Crystal & Space group & Case & Functional & Remark & Highest Γ-point phonon frequency [cm-1] & experiment \\
\hline
tetragonal zirconium niobium oxide (ZrNbO$_4$) & P$\bar{4}$m2 & - & SevenNet-0 (machine-learned potential) & without LO-TO splitting & 535 & - \\
tetragonal barium acetylide & - & - & PBEsol & without LO-TO splitting & 1865 & highest zone-centre phonon 1832 cm⁻¹ (powder) \\
monoclinic magnesium cadmium zinc oxide (MgCd$_2$ZnO$_4$) & Pm & - & SevenNet-0 (machine-learned potential) & without LO-TO splitting & 516 & - \\
cubic intermetallic CuMg & Pm$\bar{3}$m & - & r2SCAN & without LO-TO splitting & 242 & - \\
tetragonal barium strontium niobium oxide (BaSrNb$_2$O$_6$) & P4/mmm & - & MACE-MPA-0 (machine-learned potential) & without LO-TO splitting & 576 & - \\
monoclinic yttrium scandium gallium nitride (YScGaN$_3$) & Cm & - & PET-OMat-S (machine-learned potential) & without LO-TO splitting & 632 & - \\
rock-salt AgCl & Fm-3m & - & LDA & without LO-TO splitting & 132 & highest zone-centre phonon 119 cm⁻¹ (25 K, far-infrared reflection) \\
cubic potassium chromium hydride (KCrH$_3$) & Pm$\bar{3}$m & - & PET-OMat-S (machine-learned potential) & without LO-TO splitting & 1012 & - \\
GaBNAs & P-6m2 & - & LDA & without LO-TO splitting & 930 & - \\
Ta2MoCo9 & R3m & - & MACE-MPA-0 (machine-learned potential) & without LO-TO splitting & 271 & - \\
Sb2SSeTe & R3m & -0.75% biaxial strain in the (0001) plane & PBE+D3(BJ) & without LO-TO splitting & 234 & - \\
ZnCu2 & I4/mmm & +1% biaxial strain in the (001) plane & PBE & without LO-TO splitting & 187 & - \\
gallium antimonide (GaSb) & - & - & PBEsol & without LO-TO splitting & 225 & highest zone-centre phonon 225.6 cm⁻¹ (zinc blende, Raman scattering) \\
orthorhombic tungsten vanadium oxide (WVO$_4$) & Cmmm & - & PET-OMat-S (machine-learned potential) & doubtful: it relaxed to a cell whose proportions differ from the given one's by over 8%; without LO-TO splitting & 826 & - \\
hexagonal copper mercury arsenide (CuHg$_4$As$_3$) & P$\bar{6}$m2 & - & PET-OMat-S (machine-learned potential) & without LO-TO splitting & 205 & - \\
orthorhombic SnZr$_2$GeO$_8$ & Pmm2 & - & SevenNet-0 (machine-learned potential) & without LO-TO splitting & 692 & - \\
hexagonal lithium barium phosphide (LiBaP) & P$\bar{6}$2m & (0001)-plane biaxial strain: +2.4%, cell clamped out of plane & PBEsol & without LO-TO splitting & 275 & - \\
rhombohedral Al$_2$NP & R3m & +1.2% equibiaxial strain in (0001) & PET-OMat-S+D3(BJ) (machine-learned potential) & without LO-TO splitting & 644 & - \\
tetragonal MgZr$_2$N$_3$Br & P4/mmm & - & PET-OMAD-S (machine-learned potential) & without LO-TO splitting & 651 & - \\
tetragonal Eu$_3$In$_2$O$_5$F$_2$ & I4/mmm & - & SevenNet-l3i5 (machine-learned potential) & without LO-TO splitting & 650 & - \\
vacancy-ordered double perovskite cesium tin(IV) chloride & - & - & PBEsol & without LO-TO splitting & 282 & highest zone-centre phonon 308 cm⁻¹ (vacancy-ordered double perovskite, powder, Raman spectroscopy) \\
cubic ruthenium silicide (RuSi$_2$) & Fm$\bar{3}$m & lattice fixed to that of CoSi$_2$ & PBE & without LO-TO splitting & 380 & - \\
wurtzite indium(III) arsenide & - & - & PBEsol & without LO-TO splitting & 213 & InAs (P63mc): highest zone-centre phonon 217.2 cm⁻¹ (nanostructure, 78 K, Raman scattering) \\
cubic sodium bismuthide (Na$_3$Bi) & Fm$\bar{3}$m & - & r2SCAN & without LO-TO splitting & 162 & - \\
orthorhombic AlGaB$_2$N$_4$ & Amm2 & uniaxial [001] strain of -2% & PBEsol & without LO-TO splitting & 943 & - \\
ScBi2FeO6 & R3 & - & SevenNet-l3i5 (machine-learned potential) & without LO-TO splitting & 613 & - \\
trigonal strontium cadmium antimonide (SrCd$_2$Sb$_2$) & P$\bar{3}$m1 & - & SevenNet-l3i5 (machine-learned potential) & without LO-TO splitting & 114 & - \\
trigonal Al$_3$As$_2$Sb & P3m1 & - & revPBE+D3(BJ) & without LO-TO splitting & 387 & - \\
orthorhombic HfSi$_2$O$_6$ & C222 & - & PBE & without LO-TO splitting & 1121 & - \\
beta-tin(IV) nitride & P6$_3$/m & - & PET-OMat-S (machine-learned potential) & without LO-TO splitting & 735 & - \\
tetragonal platinum selenide (PtSe) & P4$_2$/mmc & lattice fixed to that of PtS & r2SCAN & without LO-TO splitting & 365 & - \\
Zr3HfO8 & P-4m2 & - & MACE-MPA-0 (machine-learned potential) & without LO-TO splitting & 660 & - \\